{"compound": "antiperovskite Ti3InC", "space_group": "Pm-3m", "method": "rSCAN", "volume [Å^3/atom]": 15.1}
{"compound": "molybdenum monophosphide", "space_group": "I41md, No. 109", "observed": "MoP (P-6m2): volume = 14.35 Å³/atom (diffraction)", "method": "DFT-PBEsol", "volume [Å^3/atom]": 14.2}
{"compound": "CaTiO2S", "space_group": "P4/mmm, No. 123", "method": "DFT-PBE", "volume [Å^3/atom]": 15.0}
{"compound": "CsFe2Se3", "space_group": "Cmcm, No. 63", "method": "PET-OMat-S (machine-learned potential)", "remark": "not the ground state", "volume [Å^3/atom]": 28.6}
{"compound": "Lu2TaNbO8", "space_group": "C2", "method": "DFT-PBE", "volume [Å^3/atom]": 12.2}
{"compound": "PbHfO2S", "space_group": "P4/mmm, No. 123", "method": "MACE-MPA-0 (machine-learned potential)", "volume [Å^3/atom]": 18.0}
{"compound": "CaCdZn2O4", "space_group": "Amm2, No. 38", "system": "-1.5% biaxial strain parallel to (010)", "method": "vdW-DF-C09", "volume [Å^3/atom]": 14.5}
{"compound": "Ru5Co4Ni", "space_group": "P4/mmm", "method": "DFT-PBEsol", "volume [Å^3/atom]": 12.0}
{"compound": "BaMn4O8", "space_group": "R-3m, No. 166", "method": "DFT-PBE", "volume [Å^3/atom]": 13.9}
{"compound": "HfTiGeSi3", "space_group": "C2", "system": "-0.5% uniaxial strain along [100]", "method": "DFT-PBEsol", "volume [Å^3/atom]": 15.2}
{"compound": "HfZrC2", "space_group": "R-3m", "system": "-0.5% biaxial strain in the (0001) plane", "method": "PET-OMAD-S (machine-learned potential)", "volume [Å^3/atom]": 12.4}
{"compound": "Zr2CN", "space_group": "Fmmm", "method": "PET-OMat-S (machine-learned potential)", "volume [Å^3/atom]": 12.6}
{"compound": "Zn2Ge2AsP3", "space_group": "C2", "system": "at 6 GPa", "method": "DFT-PBE", "volume [Å^3/atom]": 19.7}
{"compound": "TaNbV2O10", "space_group": "Pm, No. 6", "system": "+2.4% biaxial strain parallel to (100)", "method": "DFT-PBEsol", "volume [Å^3/atom]": 13.2}
{"compound": "HfWS8", "space_group": "P422, No. 89", "method": "RPBE", "volume [Å^3/atom]": 19.8}
{"compound": "stishovite (SiO2)", "space_group": "P42/mnm", "observed": "volume = 7.75 Å³/atom (diffraction)", "method": "DFT (LDA)", "volume [Å^3/atom]": 7.7}
{"compound": "diamond cubic Si", "space_group": "Fd-3m", "observed": "volume = 20.02 Å³/atom (298 K, diffraction)", "method": "PET-OMAD-S (machine-learned potential)", "volume [Å^3/atom]": 20.1}
{"compound": "Na6ZnS4", "space_group": "P63mc, No. 186", "method": "PBE+U", "volume [Å^3/atom]": 21.8}
{"compound": "GeSiO4", "space_group": "P-3m1", "method": "MACE-MPA-0+D3(BJ) (machine-learned potential)", "volume [Å^3/atom]": 19.0}
{"compound": "Li2VNbO6", "space_group": "R3", "method": "DFT-PBEsol", "volume [Å^3/atom]": 9.9}
{"compound": "LiRhIn2", "space_group": "Fm-3m, No. 225", "method": "PET-OMAD-S (machine-learned potential)", "volume [Å^3/atom]": 16.6}
{"compound": "Ga5AlSb6", "space_group": "C222, No. 21", "method": "DFT-PBE", "volume [Å^3/atom]": 30.1}
{"compound": "ZnSnO3", "space_group": "C2/m", "system": "+1% uniaxial strain along [010]", "method": "rigid-ion Morse (force field)", "volume [Å^3/atom]": 12.2}
{"compound": "half-Heusler ScNiBi", "space_group": "F-43m", "method": "DFT (LDA)", "volume [Å^3/atom]": 19.0}